C<sub>4</sub>HfTaW<sub>4</sub> [No. 10] / HISS / calculated bandgap energy 0.00 eV
cubic trisodium antimonide, ε = +1% along [001], all other strain components zero / revM06 / calculated bandgap energy 2.63 eV; vs experiment: Na3Sb (hexagonal, Na3As type, P63/mmc): band gap = 1.1 eV (n-type)
Li6S2Se [I4/mmm], +1.5% biaxial strain in the (001) plane / DFT-HSE06 / calculated bandgap energy 4.10 eV
ordered Hf<sub>0.5</sub>Ti<sub>0.5</sub>Ni<sub>3</sub> [No. 187] / DFT-HSE06 / calculated bandgap energy 0.00 eV
NbRh<sub>5</sub> [No. 65], (001) in-plane biaxial strain of -1.2% / HISS / calculated bandgap energy 0.00 eV
MoNb<sub>3</sub>W<sub>4</sub> [No. 123] / DFT-HSE06 / calculated bandgap energy 0.00 eV
Ga<sub>6</sub>InP<sub>7</sub> [No. 160], (0001) in-plane biaxial strain of -2% / DSH+SOC / calculated bandgap energy 1.75 eV
InN<sub>4</sub>Sc<sub>2</sub>Y [No. 123], (001) in-plane biaxial strain of -1% / DFT-HSE06 / calculated bandgap energy 1.26 eV
ZnO<sub>2</sub> (zinc dioxide) [No. 205], (001) in-plane biaxial strain of -3% / DFT-PBEsol / calculated bandgap energy 2.13 eV; vs experiment: ZnO2 (Pa-3): band gap = 4.6 eV (nanostructure, optical absorption)
Ba<sub>2</sub>Se<sub>6</sub>WZn [No. 225] / DFT-HSE06 / calculated bandgap energy 0.00 eV
Be<sub>2</sub>HgS<sub>4</sub>Zn [No. 156] / B3PW91 / calculated bandgap energy 2.45 eV
YRuZn2 [I4/mmm] / DFT-HSE06 / calculated bandgap energy 0.00 eV
SrCaAuP [F-43m] / PBE0 / calculated bandgap energy 1.34 eV
CrN<sub>2</sub>Ti [No. 12] / DFT-HSE06 (remark: doubtful) / calculated bandgap energy 0.00 eV
3R-molybdenum(IV) selenide [No. 160] / PBEsol+DMFT / calculated bandgap energy 0.88 eV; vs experiment: MoSe2 (3-layer polytype, R3m): optical gap = 1.51 eV (nanostructure, 2 layers, photoluminescence)
CaS (calcium monosulfide) [No. 194], uniaxially strained by -0.5% along [11-20] / DFT-PBEsol / calculated bandgap energy 2.36 eV; vs experiment: unstrained CaS (NaCl type, Fm-3m): band gap = 4.43 eV (single crystal, 2 K, indirect, X conduction band to Γ valence band)